{"compound": "HfO2", "space_group": "P42/nmc", "method": "SCAN", "V/N [Å³/atom]": 10.9, "experimental value": "HfO2 (P21/c): volume = 11.53 Å³/atom (diffraction)"}
{"compound": "GaInPAs", "space_group": "P3m1, trigonal", "system": "+3% biaxial strain parallel to (0001), zero out-of-plane strain", "method": "GFN1-xTB (tight binding)", "strain energy per atom [meV atom⁻¹]": 18.51, "mean biaxial stress (tension positive) [GPa]": 3.759}
{"compound": "PbCdAg₂", "space_group": "Fm3̄m, cubic", "method": "GGA-PBE", "wavenumber of the lowest-lying optical phonon at the Brillouin zone centre (negative if imaginary) [cm⁻¹]": 61.08}
{"compound": "AuInB₂C₂", "space_group": "P3̄m1, trigonal", "method": "rVV10", "electronic DOS in a window of about ±0.2 eV centered on the Fermi energy [states/eV per atom]": 0.364}
{"compound": "Re₃MoGdSi₂", "space_group": "Pnnm, orthorhombic", "method": "PBE+U", "formation energy [eV atom⁻¹]": -0.38}
{"compound": "zinc-blende cadmium selenide", "space_group": "F4̄3m, cubic", "system": "uniaxially strained by -1% along [110]", "method": "LDA", "V/N [Å³/atom]": 27.1, "experimental value": "unstrained CdSe (P63mc): volume = 28.05 Å³/atom (diffraction)"}
{"compound": "In3AlAs2Bi2", "space_group": "Cm", "method": "GGA-PBE", "ρ_calc [g/cm^3]": 5.991, "mean nearest-neighbor separation [Å]": 2.662, "a-axis length [Å]": 14.86, "unit-cell edge length b [Å]": 4.530, "length of lattice vector c [Å]": 7.849, "lattice angle β of the conventional cell [°]": 99.77}
{"compound": "ZnSnO3", "space_group": "R32", "system": "started as R32", "method": "GGA-PBEsol", "directionally averaged hole effective mass (harmonic mean) [m₀]": 1.656, "Voigt–Reuss–Hill shear modulus [GPa]": 56.37, "Young's modulus E in the Hill approximation [GPa]": 152.3, "elastic stiffness c11 [GPa]": 273.2, "elastic stiffness c12 [GPa]": 153.9}
{"compound": "Sn₂ZrPb₃O₉", "space_group": "P4/mmm, tetragonal", "system": "keeping the Pb₃ZrTi₂O₉ lattice", "method": "LDA", "mean nearest-neighbor separation [Å]": 2.140, "mean bond length between the Sn site and its 6 nearest neighbours [Å]": 1.981}
{"compound": "SnZrBa₂O₆", "space_group": "P4/mmm, tetragonal", "system": "uniaxially strained by -2% along [001]", "method": "GGA-PBEsol", "average lateral strain [%]": 0.465}
{"compound": "K₄Sb₂O₅", "space_group": "Amm2, orthorhombic", "system": "uniaxially strained by -1.2% along [001]", "method": "GGA-PBE", "V/N [Å³/atom]": 21.5}
{"compound": "ZrSnO₃", "space_group": "Pm3̄m, cubic", "system": "5 GPa", "method": "GGA-PBEsol", "remark": "without LO-TO splitting", "highest phonon wavenumber at q = 0 (without LO–TO splitting) [cm⁻¹]": 598}
{"compound": "Pb2ZrTiO6", "space_group": "Pmm2", "system": "started as Pmm2", "method": "GGA-PBEsol", "⟨ε_∞⟩": 6.537, "directionally averaged long-wavelength refractive index": 2.557, "experimental value": "PbZr0.5Ti0.5O3 (alloy, P4mm): refractive index = 2.54 (film, ellipsometry at 633 nm); PbZr0.5Ti0.5O3 (perovskite, P4mm): electronic permittivity = 5.64 (film, spectroscopic ellipsometry)"}
{"compound": "silicon diselenide", "space_group": "Ibam, orthorhombic", "method": "HSE06@PBE", "calculated energy band gap [eV]": 2.39, "experimental value": "SiSe2 (phase not stated): band gap = 2.4 eV"}
{"compound": "rubidium hexafluorostannate", "space_group": "P3̄m1, trigonal", "method": "GGA-PBE", "V/N [Å³/atom]": 18.2}
{"compound": "AlGaBN₃", "space_group": "P3m1, trigonal", "system": "4.5 GPa", "method": "GLLB-SC", "directionally averaged hole effective mass (harmonic mean) [m₀]": 0.793}
{"compound": "ThGeO4", "space_group": "I41/amd", "system": "-3% uniaxial strain along [100], other dimensions held", "method": "r²SCAN", "wavenumber of the lowest-lying optical phonon at the Brillouin zone centre (negative if imaginary) [cm⁻¹]": 66.71, "⟨ε_∞⟩": 3.730, "directionally averaged long-wavelength refractive index": 1.931, "experimental value": "unstrained ThGeO4 (I41/amd): refractive index = 1.954 (at 589 nm, along c, polarizing microscope)"}
{"compound": "GeSSe", "space_group": "Pc, monoclinic", "method": "GLLB-SC", "directionally averaged hole effective mass (harmonic mean) [m₀]": 0.609}
{"compound": "In2SeS", "system": "sheet, -1.2% biaxial strain in its plane", "method": "PET-MAD-S 1.6 (machine-learned potential)", "strain energy per atom [meV atom⁻¹]": 2.468, "average in-plane stress (tensile positive) [N/m]": -1.006}
{"compound": "SnSi6C7", "space_group": "R3m", "system": "+2% biaxial strain in the (0001) plane, other dimensions held", "method": "GFN1-xTB (tight binding)", "calculated smallest valence-to-conduction band gap at the same k-point [eV]": 2.742}
{"compound": "Ta2Nb2VN5", "space_group": "Imm2", "method": "GGA-PBE", "electronic DOS in a window of about ±0.2 eV centered on the Fermi energy [states/eV per atom]": 0.426}
{"compound": "AgAsSe₂", "space_group": "R3̄m, rhombohedral", "method": "r²SCAN+rVV10", "V/N [Å³/atom]": 21.1, "experimental value": "volume = 22.54 Å³/atom (diffraction)"}
{"compound": "InLuO₃", "space_group": "R3̄, rhombohedral", "method": "SevenNet-0 (machine-learned potential)", "formation energy [eV atom⁻¹]": -2.64}
{"compound": "ordered Hf₀.₅Zr₀.₅Se₂", "system": "2D slab, under an in-plane biaxial strain of +3%", "method": "GGA-PBE", "remark": "without LO-TO splitting", "highest phonon wavenumber at q = 0 (without LO–TO splitting) [cm⁻¹]": 223}
{"compound": "Cu₂CaO₄", "space_group": "I4₁/a, tetragonal", "system": "under biaxial strain of -3% in the (001) plane", "method": "r²SCAN", "a-axis length [Å]": 5.546, "length of lattice vector c [Å]": 9.573, "ρ_calc [g/cm^3]": 5.215, "mean nearest-neighbor separation [Å]": 1.906, "min. Ca–1NN distance [Å]": 2.391, "longest Ca bond length in the first coordination shell [Å]": 2.407}
{"compound": "SnSTe", "system": "2D slab, keeping the MoSTe lattice", "method": "revPBE+SOC", "remark": "doubtful", "electron work function [eV]": 5.88}
{"compound": "LiHNb2O6", "space_group": "R3", "method": "PBE0@PBE", "calculated energy band gap [eV]": 5.59}
{"compound": "anti-CdCl2-type Cs2O", "space_group": "R-3m", "system": "+2.4% biaxial strain in the (0001) plane, other dimensions held", "method": "r²SCAN", "static ε_r": 11.5}
{"compound": "Mo₅W", "space_group": "P2/m, monoclinic", "system": "uniaxially strained by -1% along [100]", "method": "GGA-PBEsol", "remark": "doubtful", "strain energy per atom [meV atom⁻¹]": 1.485}
{"compound": "HfTi₃CN₃", "space_group": "R3m, rhombohedral", "system": "under biaxial strain of +3% in the (0001) plane", "method": "r²SCAN", "a-axis length [Å]": 3.165, "length of lattice vector c [Å]": 29.46, "ρ_calc [g/cm^3]": 7.334, "mean nearest-neighbor separation [Å]": 2.180, "min. N–1NN distance [Å]": 2.145, "longest N bond length in the first coordination shell [Å]": 2.252}
{"compound": "InNaCs₂I₆", "space_group": "P4/mmm, tetragonal", "method": "PET-OMAD-S (machine-learned potential)", "remark": "without LO-TO splitting", "highest phonon wavenumber at q = 0 (without LO–TO splitting) [cm⁻¹]": 187}
{"compound": "Zr₃NbO₈", "space_group": "R3̄m, rhombohedral", "system": "7.5 GPa", "method": "rSCAN", "remark": "doubtful", "electronic DOS in a window of about ±0.4 eV centered on the Fermi energy [states/eV per atom]": 0.315}